Computed values

## tetragonal Al4Cr3 [No. 139]
r2SCAN meta-GGA results
atomic volume: 13 Å^3/atom

## Sr2V2O7 [Cmcm], on the lattice of Sr2Ta2O7
HSE06 hybrid DFT results
computed VBM–CBM gap: 2.4 eV
experimental value: unstrained Sr2V2O7 (P-1): band gap 2.97 eV (powder, UV-visible absorption edge)

## InGa5Al2P2As6 [Fmm2], -4.5% biaxial strain in the (001) plane, other dimensions held
HSE06 hybrid DFT results
computed minimum direct energy gap: 1.893 eV

## rhombohedral Hg3Pb2SSe4 [No. 160]
MACE-MPA-0 (machine-learned potential) results
remark: doubtful: the cells may differ in a second way, such as a distortion that only some of them made, so their differences needn't come from the stated change
atomic volume: 31 Å^3/atom

## monoclinic S2As2O9 [No. 14], at 1.5 GPa
LMBJ results
hole conductivity effective mass (directional harmonic mean): 2.592 m0

## cubic IrMnMoGe [No. 216], +1% uniaxial strain along [001]
r2SCAN meta-GGA results
remark: doubtful
atomic volume: 14 Å^3/atom

## tetragonal Al5Cu2Ni2Rh [No. 99]
PET-OMat-S (machine-learned potential) results
modulus of rigidity (Hill average): 56.37 GPa
Young's modulus (Voigt–Reuss–Hill average): 149.8 GPa
c11: 178.9 GPa
c12: 126.1 GPa
c13: 130.4 GPa
c33: 178.2 GPa

## tetragonal IrRbCsCl4Br2 [No. 119], +3.6% biaxial strain in the (001) plane
r2SCAN meta-GGA results
cell parameter a: 7.711 Å
c: 9.382 Å
D_calc: 4.240 g/cc
average distance from each atom to its closest neighbor: 2.657 Å
smallest first-neighbour distance of bromine: 2.464 Å
longest center-to-vertex distance in the Br coordination polyhedron: 2.464 Å